W4SeTe7 in #156
functional: rev-vdW-DF2
volume: 24.8 Å³/atom

VSiC2 in #6
functional: PET-OMat-S (machine-learned potential)
heat of formation: 0.07 eV/atom

IrCo3 in P-6m2
functional: SCAN
magnetization M: 1.44 μB/atom

Hf3Si5C4Ge4 in #6
functional: GGA-PBEsol
density: 7.177 g/cm^3
mean nearest-neighbour (NN) spacing: 2.108 Å
a: 5.166 Å
b-axis length: 3.138 Å
unit-cell edge length c: 14.55 Å
cell angle beta (conventional cell): 95.89 °

BiNO4 in #141
functional: SevenNet-l3i5 (machine-learned potential)
remark: without LO-TO splitting
ω_max(Γ): 837 1/cm

MnRuP2 in P21/m
functional: GGA-PBEsol
a: 5.441 Å
b-axis length: 2.954 Å
unit-cell edge length c: 6.029 Å
density: 7.472 g/cm^3
mean nearest-neighbour (NN) spacing: 2.281 Å
cell angle beta (conventional cell): 90.74 °

Sn8S2Se3Te3 in #25
functional: GGA-PBE
a: 4.347 Å
b-axis length: 8.690 Å
unit-cell edge length c: 12.57 Å
density: 5.710 g/cm^3
mean nearest-neighbour (NN) spacing: 2.890 Å
smallest first-neighbour distance of tellurium: 3.036 Å

Sr2TiRuO6 in I4/m, +0.5% biaxial strain in the (100) plane
functional: GGA-PBE
volume: 12.3 Å³/atom

V3Pt5C2 in P4/mbm
functional: GGA-PBE
largest single-site spin moment (m_max): 0.030 μB

MgZnSe2 in #156, uniaxial [0001] strain of +1.5%
functional: GGA-PBEsol
frequency of the lowest Γ-point optical mode (negative values denote imaginary frequencies): 50.70 1/cm
relative permittivity εr (electronic contribution, averaged over directions): 5.990

orthorhombic silicon(IV) sulfide
functional: optB88-vdW
remark: without LO-TO splitting
ω_max(Γ): 595 1/cm
experimental value: highest zone-centre phonon 630 cm⁻¹ (bulk chain structure of edge-sharing tetrahedra, Raman)

MoSiC2 in P63mc, +1% biaxial strain in the (0001) plane
functional: GGA-PBE
lattice strain Δd/d0 of the (0001) planes: -0.539 %

In3PAs2 in #156
functional: GFN1-xTB (tight binding)
compression modulus: 58 GPa

ferroelectric LiTaO3 in R3c
functional: HSE06@PBE
theoretical band gap: 5.59 eV
experimental value: band gap 4.7 eV

GaAlSb2 in #156
functional: HSE06@PBE
theoretical band gap: 0.84 eV

PdSn4 in Ccce
functional: PET-MAD-S 1.6 (machine-learned potential)
heat of formation: -0.15 eV/atom
experimental value: formation enthalpy -135 kJ/mol

Rh5B4 in #194, biaxial ε∥ = +1.2%, (10-10) plane
functional: PET-MAD-S 1.6 (machine-learned potential)
energy relative to the unstrained structure: 2.753 meV per atom
half-trace of the in-plane stress tensor (compression negative): 3.485 GPa

elemental selenium in #152, uniaxial [11-20] strain of +1%
functional: PBE+D3(BJ)
mh* (harmonic average over directions): 0.235 m_0
energy relative to the unstrained structure: 0.121 meV per atom
longitudinal stress in uniaxial tension (+) or compression (−): 0.212 GPa
experimental value: unstrained Se (trigonal, P3121): hole mass 1.4 m_e (density-of-states)

Fe3PtNi2 in P4/mmm, on the lattice of Fe3PtPd2
functional: GGA-PBEsol
theoretical band gap: 0.00 eV

RhAl3 in Pm-3m
functional: GGA-PBEsol
frequency of the lowest Γ-point optical mode (negative values denote imaginary frequencies): 138.0 1/cm

argutite (germanium(IV) oxide)
functional: HSE06@PBE
theoretical smallest direct gap: 3.414 eV
experimental value: band gap 4.68 eV (rutile)

GaAl3N4 in P-43m, -0.8% biaxial strain in the (001) plane
functional: GGA-PBEsol
density: 4.041 g/cm^3
mean nearest-neighbour (NN) spacing: 1.897 Å
smallest first-neighbour distance of aluminum: 1.890 Å
longest Al–neighbour distance in the first coordination sphere: 1.891 Å
lattice strain Δd/d0 of the (001) planes: 0.862 %

Rh2O3 in R-3c, +1.6% biaxial strain in the (0001) plane, other dimensions held
functional: GGA-PBEsol
mh* (harmonic average over directions): 1.982 m_0

WMoRhCo in Pmmm, at 7.5 GPa
functional: GGA-PBE
DOS within ~0.2 eV of EF: 0.549 states/eV per atom
average electron speed at the Fermi level: 5.958 10⁵ m/s